Computed values

Mg2Cd2STe3 (Cm) by DFT-PBEsol => cell volume per atom 30.9 Å^3/atom
TaNO (C2/m), uniaxial strain ∥ [001]: -3% by DFT-PBEsol => lowest zone-center optical phonon frequency (negative if imaginary) 52.92 cm^-1, mean electronic dielectric constant ε_∞ 7.562, static refractive index n(0) averaged over directions 2.750
Pb₃Sn₂SeTe₄ (R3̄m) by GW (G0W0@r2SCAN) => calculated minimum vertical band gap 0.645 eV
HgMg₅S₄Te₂ (R3) by v2-sregTM => calculated minimum vertical band gap 1.617 eV
SrCu₂Te₂ (P3̄m1) by SevenNet-l3i5 (machine-learned potential) (remark: without LO-TO splitting) => maximum zone-center phonon frequency (no LO-TO splitting) 147 cm^-1
Ru₂AlSi (Fm3̄m) by r2SCAN+rVV10 => cell volume per atom 12.6 Å^3/atom
Ba₂HfMnO₆ (Fm3̄m) by DFT-PBEsol (remark: not the ground state) => lowest zone-center optical phonon frequency (negative if imaginary) 128.5 cm^-1
K₃Mg₂BiO₆ (C2/m) by DFT-PBEsol => cell volume per atom 13.6 Å^3/atom
Pb₃Sn₂S₅ (R3̄m) by HISS => cell volume per atom 25.6 Å^3/atom
La₃FeSb (P4mm) by DFT-r2SCAN => cell volume per atom 28.8 Å^3/atom
Ti₃Pt₂NiGa₃ (P6̄2m) by DFT-r2SCAN => theoretical density 9.997 g cm⁻³, mean distance to the closest neighbouring atom 2.567 Å, cell parameter a 7.149 Å, c 3.008 Å, average distance from the Ti site to its 13 nearest neighbors 2.825 Å
BeZnS₂ (I4̄2d) by PET-MAD-S 1.6 (machine-learned potential) => C44 64.38 GPa, Poisson's ratio (Hill) 0.256, speed of sound (longitudinal, polycrystalline) 6.565 km/s, isotropic aggregate V_S 3.760 km/s, Debye characteristic temperature from elastic data 485.2 K
TaCr₂Mn (F4̄3m) by PET-OMat-S (machine-learned potential) (remark: without LO-TO splitting) => maximum zone-center phonon frequency (no LO-TO splitting) 282 cm^-1
Ba2SiO4 (P21/m) by DFT-PBEsol => cell volume per atom 17.4 Å^3/atom [experiment: Ba2SiO4 (Pnma): volume 15.84 Å³/atom (diffraction)]
NbSnSe₂ (P6̄m2) by DFT-HSE06 => mean density of states in a window of roughly ±0.4 eV centred on E_F 0.360 states/eV per atom, largest normal-mode wavenumber at the simulation cell's Brillouin-zone center 336.2 cm^-1
FrAgF₅ (C2/m), biaxially strained by +2% in the (010) plane by DFT-PBEsol => lowest zone-center optical phonon frequency (negative if imaginary) 27.83 cm^-1